First-principles data

orthorhombic Cd2AsI (Pna21), temperature: 300 by PBEsol => lattice thermal conductivity along c at 300 K by the Boltzmann equation in PBEsol 0.52 W/(m K)
chalcopyrite silver aluminum diselenide, temperature: 300, grain: 20 by PBEsol => lattice thermal conductivity along c at 300 K by the Boltzmann equation in PBEsol 0.76 W/(m K)
GaAl2N3 (Cm), temperature: 300 by PBEsol => lattice thermal conductivity along c at 300 K by the Boltzmann equation in PBEsol 104.91 W/(m K)
rutile GeO2 (P42/mnm), temperature: 300 by PBEsol => lattice thermal conductivity along c at 300 K by the Boltzmann equation in PBEsol 55.30 W/(m K); vs experiment: GeO2 (P42/mnm): thermal conductivity = 52.9 W/(m K) (film, 1100 nm, along c, 300 K, time-domain thermoreflectance)
huntite-type yttrium gallium borate, temperature: 300, grain: 20 by PBEsol => lattice thermal conductivity along c at 300 K by the Boltzmann equation in PBEsol 4.40 W/(m K)
ilmenite-type CuVO3 (R-3), temperature: 300 by PBEsol => lattice thermal conductivity along c at 300 K by the Boltzmann equation in PBEsol 2.43 W/(m K)
tetragonal TiSn4O10 (titanium tin oxide) (P-421m), temperature: 300 by PBEsol => lattice thermal conductivity along c at 300 K by the Boltzmann equation in PBEsol 5.06 W/(m K)
monoclinic HgZn2Te3 (mercury zinc telluride) (Cc), temperature: 300 by PBEsol => lattice thermal conductivity along c at 300 K by the Boltzmann equation in PBEsol 2.32 W/(m K)
tetragonal Cd3BeS4 (cadmium beryllium sulfide) (I-42m), temperature: 300 by PBEsol => lattice thermal conductivity along c at 300 K by the Boltzmann equation in PBEsol 6.26 W/(m K)
β-NaFeO2-type magnesium silicon nitride, temperature: 300, grain: 1000 by PBEsol => lattice thermal conductivity along c at 300 K by the Boltzmann equation in PBEsol 54.52 W/(m K); vs experiment: thermal conductivity = 23 W/(m K) (polycrystal, 300 K)
trigonal Ca-Mg-Bi compound CaMg2Bi2 (P-3m1), temperature: 300 by PBEsol => lattice thermal conductivity along c at 300 K by the Boltzmann equation in PBEsol 4.19 W/(m K); vs experiment: thermal conductivity = 2.91 W/(m K) (polycrystal, 295 K, less the electrons' part, measured total less Wiedemann-Franz electronic part)
tetragonal Zn2AsI (I-42d), temperature: 300 by PBEsol => lattice thermal conductivity along c at 300 K by the Boltzmann equation in PBEsol 1.51 W/(m K)
monoclinic CdSbS2Br (C2/m), temperature: 300 by PBEsol => lattice thermal conductivity along c at 300 K by the Boltzmann equation in PBEsol 0.57 W/(m K)
monoclinic HgBe2Te3 (mercury beryllium telluride) (Cc), temperature: 300 by PBEsol => lattice thermal conductivity along c at 300 K by the Boltzmann equation in PBEsol 3.83 W/(m K)